Simulation summary

crystal, symmetry, case, theory, remark, result, lab value
SrPbZnO2ICl, Cm, -, optB88-vdW, doubtful: it includes the strain energy of another functional's geometry, E_f -1.92 eV/atom, -
Al5P4Sb, I-4, -, PET-MAD-S 1.6 (machine-learned potential), -, volume per atom 22.1 Å³/atom, -
Si3GeN4, Pm, -, PET-OMat-S (machine-learned potential), -, compression modulus 118 GPa, -
YHfZr2, P4/mmm, -, DFT (LDA), -, computed band gap E_g 0.00 eV, -
Al5Ge3, P1, -, HISS+SOC, doubtful: it relaxed to a cell whose proportions differ from the given one's by over 8%, volume per atom 20.7 Å³/atom, -
NaBO2, Cmc21, -, DFT-PBEsol, -, volume per atom 13.2 Å³/atom, NaBO2 (R-3c): volume 11.08 Å³/atom (diffraction)
LiVTe2, P63/mmc, -, DFT-PBEsol, doubtful, average ε_∞ 20.21; directionally averaged long-wavelength refractive index 4.496, -
BeZn3Se4, P-4m2, -, DD-RSH-CAM, -, computed minimum direct band gap 3.433 eV, -
ScPdAg, Cmcm, +3% shear strain between [010] and [100], hybrid DFT (HSE06), -, density of states within about 0.2 eV of the Fermi energy 0.345 states/eV per atom; E(ε) − E(0) 2.710 meV per atom; tangential stress 1.678 GPa, -
BaMg3La2, P4/mmm, -4.5% uniaxial strain parallel to [110], hybrid DFT (HSE06), -, frequency of the lowest Γ-point optical mode (negative values denote imaginary frequencies) 54.13 cm-1, -
Ge5Se4Te, I4/mmm, -, hybrid DFT (HSE06), -, E_f -0.11 eV/atom, -
Bi2Te3-type In2Te3, R-3m, "+2.4% strain along [0001], no Poisson relaxation", rVV10, -, density of states within about 0.2 eV of the Fermi energy 0.342 states/eV per atom; E(ε) − E(0) 2.544 meV per atom; σ_uniaxial (tensile > 0) 1.000 GPa, -
SrCaSc4O8, F-43m, -, r2SCAN+D3(BJ), -, low-frequency dielectric constant 16.9, -
In3Al2P3As2, R3m, -, DFT (r2SCAN), -, computed band gap E_g 1.15 eV, -
V2CIn, P63/mmc, -, hybrid DFT (HSE06), without LO-TO splitting, maximum zone-center phonon frequency (no LO-TO splitting) 683 cm-1, -
InSb, Cmc21, -, hybrid DFT (HSE06), -, computed band gap E_g 0.26 eV, InSb (F-43m): band gap 0.16 eV